Formula, Space group, System, Theory, Remark, Result, measured
Sb2SeS2, -, "2D slab, -1.5% in-plane biaxial strain", r2SCAN, -, mean nearest-neighbour distance 2.523 Å; z_max − z_min of the atomic positions 5.391 Å; min. Sb–1NN distance 2.426 Å; longest Sb bond length in the first coordination shell 3.181 Å, -
orthorhombic MnFeCo2Ni4, Pmm2, -, MACE-MPA-0 (machine-learned potential), -, V/N 11.4 A^3/atom, -
trigonal In5BP3Sb3, P3m1, -, PBEsol, -, formation enthalpy 0.05 eV/atom, -
CsK2Cl3, P-3m1, -, r2SCAN, -, formation enthalpy -2.21 eV/atom, -
hexagonal UAuGa, P63/mmc, -, r2SCAN, without LO-TO splitting, highest optical phonon frequency at Γ 162 cm-1, -
WVSSe3, P3m1, -, r2SCAN+rVV10, -, mean density of states in a window of roughly ±0.2 eV centred on EF 0.521 states/eV per atom, -
Al4GaP5, I-4, on the lattice of Al4GaAs5, mBJ, -, reciprocal of the direction-averaged inverse hole effective mass 0.369 m0, -
monoclinic In2Al5GaTe4S4, Cm, +2.4% (100) biaxial strain, HSE06+D3, -, computed bandgap energy 0.91 eV, -
orthorhombic Ta3C2, Cmcm, -, HISS, -, V/N 12.3 A^3/atom, -
rhombohedral Ta3Y2S6, R32, -, PBEsol, -, mean density of states in a window of roughly ±0.4 eV centred on EF 0.582 states/eV per atom, -
Fe4Ir2GaGe, P-4m2, -, r2SCAN, -, bulk elastic modulus 203 GPa, -
Cd5ZnS2Te4, Cm, -, Stillinger-Weber (force field), -, V/N 29.7 A^3/atom, -
cubic ZrCu4Zn, F-43m, -, HSE06, -, mean density of states in a window of roughly ±0.2 eV centred on EF 0.185 states/eV per atom; Hill shear modulus 60.74 GPa; VRH-averaged elastic modulus E 157.5 GPa; elastic stiffness constant C11 190.3 GPa; elastic stiffness constant C12 98.45 GPa; elastic stiffness constant C44 73.26 GPa, -
Zr4S2Se5Te, P3m1, -, r2SCAN+D3(BJ), -, V/N 25.4 A^3/atom, -
Cd2GaBiO6, R3, -, PBEsol+D3(BJ), -, V/N 12.3 A^3/atom, -
cubic SbIr7, Fm-3m, -, vdW-DF-cx, doubtful: it includes the strain energy of another functional's geometry, formation enthalpy 0.07 eV/atom, -
RbY2TlSe4, P-6m2, -1% biaxial strain in the (11-20) plane, r2SCANh, -, computed lowest direct band-gap energy E_dir 3.501 eV, -
HgBe4SeTe4, Cm, at 4.5 GPa, HSE06, -, computed bandgap energy 1.52 eV, -
tetragonal K2SnI6, P4/mnc, -, PET-OMat-S (machine-learned potential), -, V/N 44.5 A^3/atom, -
rhombohedral PbTiH4, R-3m, -, HISS, -, V/N 11.0 A^3/atom, -
monoclinic MoPt2Te6, C2/m, -, HSE06, -, maximum local spin moment 2.411 μ_B, -
filled β-cristobalite-type CsTaN2, Fd-3m, -, HSE06, -, computed bandgap energy 3.09 eV, "band gap 2.2 eV (powder, diffuse reflectance)"
cubic FeIr2Ga, Fm-3m, at 6 gigapascals, BLYP, -, magnetic moment per atom 1.06 μB/atom, -
tetragonal Zn4HgO5, I4/m, -, SevenNet-0 (machine-learned potential), -, V/N 11.3 A^3/atom, -